Simulation summary

rock-salt strontium monoselenide in Fm3̄m; revPBE (remark: without LO-TO splitting); highest zone-center phonon 120 cm⁻¹; vs experimental value: zone-centre TO phonon 141 cm⁻¹
Sr₂HfRuO₆ in P4/mmm; PBE; lattice constant a 5.722 Å; lattice constant c 4.057 Å; density 6.886 g/cm³; mean distance to the nearest neighbour 2.176 Å; shortest distance from Sr to its first shell of neighbours 2.861 Å; longest distance from Sr to its first shell of neighbours 2.865 Å
Ta₃Ti₂C₅ in C2/m, under uniaxial strain of +1.5% in the [010] direction; r²SCAN; longest distance from Ta to its first shell of neighbours 2.245 Å; mean transverse strain -0.221 %
CdB₂HfO₆ in R3̄, pressure: 4.5 GPa; SevenNet-0 (machine-learned potential); volume 10.8 Å³ per atom
Mg₂ZnO₃ in P3̄m1, ε_biax = -1.6% in the (0001) plane; PET-OMat-S (machine-learned potential); energy relative to the unstrained cell 5.682 meV/atom; mean in-plane stress, positive in tension -5.943 GPa
CuFe in P6̄m2, ε_biax = -3% in the (101̄0) plane; r²SCAN; volume 11.4 Å³ per atom
GeHfCSn in R3m, pressure: 3 GPa; r²SCAN; density of states within about 0.2 eV of the Fermi level 0.358 states/eV per atom; mean Fermi velocity 7.748 10⁵ m/s
TiZr2NbSi8 in Pmm2; revTPSS; theoretical band gap 0.00 eV
WMoIr2O8 in Pmmm; PBE; volume 11.3 Å³ per atom
Mo4GaSe8 in F-43m, +0.8% biaxial strain in the (001) plane; PBEsol; density 6.888 g/cm³; mean distance to the nearest neighbour 2.444 Å; shortest distance from Se to its first shell of neighbours 2.426 Å; longest distance from Se to its first shell of neighbours 2.718 Å; strain normal to the (001) plane -0.739 %
ScGa₂AlO₆ in P6̄m2; PBEsol; hole mass (harmonic mean over directions) 0.697 m_e
Hf₃S₄Se₂ in Cm; PBE+D3(BJ); lattice constant a 13.35 Å; lattice constant b 3.639 Å; lattice constant c 8.614 Å; density 6.749 g/cm³; mean distance to the nearest neighbour 2.558 Å; β of the conventional cell 104.9 °
carborundum (SiC) in Fm3̄m, cell parameters taken from GeC; LDA; density of states within about 0.2 eV of the Fermi level 0.293 states/eV per atom; mean Fermi velocity 6.064 10⁵ m/s; elastic constant C11 80.03 GPa; elastic constant C12 97.10 GPa; elastic constant C44 193.8 GPa
In₄Al₃P₃As₄ in R3m, ε_biax = +0.5% in the (0001) plane; r²SCAN; theoretical band gap 0.98 eV
ZrPt3Si3Ge in Pm, at 8 GPa; PBEsol; lattice constant a 5.553 Å; lattice constant b 3.802 Å; lattice constant c 5.805 Å; density 11.52 g/cm³; mean distance to the nearest neighbour 2.463 Å; shortest distance from Ge to its first shell of neighbours 2.443 Å
InGa₃Al₂N₆ in Cm; HSE06@PBE; theoretical smallest direct gap 2.864 eV
NbMo₃N₄ in P6̄m2, ε_biax = -2% in the (101̄0) plane; PET-OMat-S (machine-learned potential); volume 10.1 Å³ per atom
monostrontium ruthenate (SrRuO₃) in Cmcm, pressure: 10 GPa; PBEsol; longest distance from O to its first shell of neighbours 2.009 Å; change in volume -5.170 %
SnGeSe₂ in Pm, [001], [010] shear strain component = +3.6%; PBEsol; energy relative to the unstrained cell 1.270 meV/atom; shear stress 0.451 GPa
HgZnS₂ in R3m, ε_biax = -2.4% in the (112̄0) plane; CHGNet 0.3.0 (machine-learned potential); volume 23.1 Å³ per atom
rock-salt GaN in Fm-3m, +0.8% uniaxial strain along [111]; r²SCAN; electron effective mass 0.24 electron masses; vs experimental value: unstrained GaN (wurtzite, P63mc): electron mass 0.2 m_e (300 K)
Na2TaNO6 in R32; PBEsol; formation energy -1.38 eV per atom
Co₃Ni₃GeSi₂ in Pm; MACE-MPA-0 (machine-learned potential); lowest optical phonon at the zone centre (negative if imaginary) 98.56 cm⁻¹
KScPBr in R3m; MACE-MPA-0 (machine-learned potential); formation energy -1.33 eV per atom
GeSSe in P3m1; PBE+D3(BJ) (remark: without LO-TO splitting); highest zone-center phonon 348 cm⁻¹
AsTaCl₈ in P2; PBE+D3(BJ); volume 27.3 Å³ per atom
NbGe2Sb in P3m1, on the lattice of VGe2Sb; r2SCAN+D3(BJ); density of states within about 0.4 eV of the Fermi level 0.509 states/eV per atom
ScGa₂Al₂N₅ in R3m; SCAN; volume 11.6 Å³ per atom
Sr2GaSbO6 in P4/mbm; MACE-MPA-0 (machine-learned potential); formation energy -2.36 eV per atom
RuIr₅ in C2/m, -3.6% strain along the [001] axis, no transverse cell relaxation; LDA; density of states within about 0.2 eV of the Fermi level 0.781 states/eV per atom; energy relative to the unstrained cell 47.71 meV/atom; uniaxial stress, positive in tension -32.35 GPa
Cs₂ClBr in P4/mmm, ε_biax = +1.5% in the (001) plane; PBEsol; strain normal to the (001) plane -0.692 %
anhydrite (anhydrous calcium sulfate), under uniaxial strain of -1.6% in the [100] direction; MACE-MPA-0 (machine-learned potential); volume 13.0 Å³ per atom; vs experimental value: unstrained CaSO4 (Cmcm): volume 12.73 Å³/atom (diffraction)